Simulation summary

According to r2SCAN+rVV10, rhombohedral Bi2MgO4 (space group R-3m, rhombohedral) has a modulus of rigidity of 24 GPa and a Young's modulus E of 64 GPa.

According to DFT-r2SCAN, monoclinic Rb3Pd9Ge4Si2 (space group Cm, monoclinic) has an E_form of -0.47 eV/atom.

At the DFT-HSE06 level, hexagonal CaPo (space group P63/mmc, hexagonal) shows a V/N of 43.0 Å^3/atom.

At the DFT-r2SCAN level, rhombohedral CoNi (space group R-3m, rhombohedral) shows a modulus of rigidity of 91 GPa and a Young's modulus E of 240 GPa. Experimentally, CoNi (fcc, Fm-3m) has a shear modulus of 69.6 GPa and a Young's modulus of 183.4 GPa (tensile test).

At the DFT-r2SCAN level, orthorhombic Sc2NiAs (space group Amm2, orthorhombic) shows an E_form of -0.99 eV/atom.

At the DFT-r2SCAN level, interstitial O in Sr6Mn2Fe2O13 (space group P4/mmm) shows an O binding energy (one added atom) of 1.38 eV, a volume occupied by a single inserted O atom of -1.1 Å3, a change in the cell's net magnetic moment due to a single oxygen interstitial of 0.00 Bohr magnetons and an absolute value of the volume change upon addition of a single oxygen atom of 1.1 Å3.

According to r2SCAN+rVV10, orthorhombic SiSe2 (space group Ibam, orthorhombic) has a V/N of 28.0 Å^3/atom. In experiments on SiSe2 (Ibam), the volume is 28.25 Å³/atom (diffraction).

According to r2SCAN+rVV10, orthorhombic PrScS3 (space group Pnma, orthorhombic) has a D_calc of 4.20 g/cc and a decomposition energy (negative if stable) of -15 meV per atom.

At the DFT-r2SCAN level, the monoclinic PbY8Ta3O21(130) surface (space group C2, monoclinic) shows a surface energy σ of 1.16 J/m².

According to r2SCAN0, Mg7Cd(TeO4)(SO4)7 (space group P1) has a calculated band gap of 6.60 eV.

At the DFT-r2SCAN level, orthorhombic Tl3TaO4 (space group Imm2, orthorhombic) (remark: with spin-orbit coupling) shows a decomposition energy (negative if stable) of 46 meV per atom.

At the r2SCAN+rVV10 level, TcGa31Sn8Sb16Te7I (space group Cm) shows an E_form of -0.13 eV/atom.

According to r2SCAN+U, monoclinic PbMgV2O8 (space group C2/m, monoclinic) has a modulus of rigidity of 44 GPa and a Young's modulus E of 111 GPa.

According to DFT-r2SCAN, orthorhombic Mn4As3Te (space group Cmmm, orthorhombic) has a net magnetic moment μ of 2.11 μB/atom.

According to r2SCAN+rVV10, monoclinic Ba3Zr2S7 (space group C2/m, monoclinic) has an E_form of -2.21 eV/atom.

According to DFT-PBEsol, hexagonal Er15Lu48Si (space group P-6m2, hexagonal) has an E_form of -0.01 eV/atom.

At the DFT-r2SCAN level, cubic Co2ZrIn (space group Fm-3m, cubic) shows a net magnetic moment μ of 0.00 μB/atom.

According to DFT-r2SCAN, hexagonal Ta36InSi17C18 (space group P-6m2, hexagonal) has a D_calc of 12.23 g/cc, a decomposition energy (negative if stable) of 84 meV per atom, a cohesive energy of 7.57 eV/atom and a DOS at the Fermi level of 0.29 per eV per atom.

At the DFT-r2SCAN level, V3AuC2 (space group P63/mmc) shows a net magnetic moment μ of 0.00 μB/atom.

At the r2SCAN+rVV10 level, monoclinic Ru3BiSb5 (space group Pc, monoclinic) shows an E_form of -0.23 eV/atom.

At the DFT-r2SCAN level, rhombohedral LuScIn4O4 (space group R-3m, rhombohedral) shows a bulk elastic modulus of 59 GPa.

According to DFT-r2SCAN, BaPdSi (space group P213) has a net magnetic moment μ of 0.00 μB/atom.

At the DFT-HSE06 level, tetragonal CuMg2AlTe4 (space group I-42m, tetragonal) shows a calculated direct band gap of 2.54 eV and a calculated E_g^SOC of 2.32 eV.

According to r2SCAN with independent particles and HSE06's gap, at long wavelengths, tetragonal Rb2Mg2SbAs (space group P4mm, tetragonal) (gap: HSE06, wavelength: 589, thickness: 500) has an independent-particle refractive index in the long-wavelength limit of 2.61 and a Δn(ω→0) in the IPA of 0.068.